In3AsSb2 [P-3m1], (10-10) surface, 14.2 Å film
functional: PBEsol
work function: 4.45 eV

MoSeTe [P2_1/m], nanosheet, 3 layers thick
functional: PBE+D3(BJ)
work function: 4.65 eV

InSb-I, (110)-oriented surface, 13.9 Å slab
functional: revTPSS
remark: doubtful: it includes the strain energy of another functional's geometry
surface energy: 0.38 J/m2

Al3Th [P6_3/mmc]
functional: r2SCAN+SOC
density of states within about 0.4 eV of the Fermi level: 0.448 states/eV per atom

orthorhombic NiGe
functional: PBEsol
lattice constant a: 5.294 Å
lattice constant b: 3.465 Å
lattice constant c: 5.722 Å
density: 8.309 g/cm³
mean distance to the nearest neighbour: 2.324 Å
shortest distance between two atoms: 2.324 Å
observed: a = 5.381, b = 3.428, c = 5.811 Å (on the paper's own axes)

TiNbCN [P4/mmm], (110) surface, 8.8 Å film
functional: PBE
density of states within about 0.2 eV of the Fermi level: 0.411 states/eV per atom

Al4As3Sb [Cm], (010)-oriented surface, 4.1 Å slab
functional: HSE06@PBE
theoretical band gap: 2.51 eV

fcc Pd
functional: PBEsol
density of states within about 0.2 eV of the Fermi level: 2.130 states/eV per atom
mean Fermi velocity: 2.960 10⁵ m/s

BiInPBr, nanosheet, +2% in-plane biaxial strain
functional: PBEsol
remark: doubtful
electron affinity: 4.83 eV

rutile GeO2 [P4_2/mnm], N incorporated on the O sublattice (N_O), on 1 of 16 sublattice sites
functional: optB88-vdW
net spin moment of the cell: 1 μB
largest spin moment on one atom: 0.726 μB

GeSiN2O [Cm], neutral Si-on-Ge antisite defect (Si_Ge), 30 atoms/cell
functional: PBEsol
mean outward shift of the defect site's first shell of neighbours: -0.098 Å
largest shift of a host atom: 0.180 Å

MgHf2N3I [P4/mmm], (110) surface, 9.0 Å film
functional: PBE
electron affinity: 4.66 eV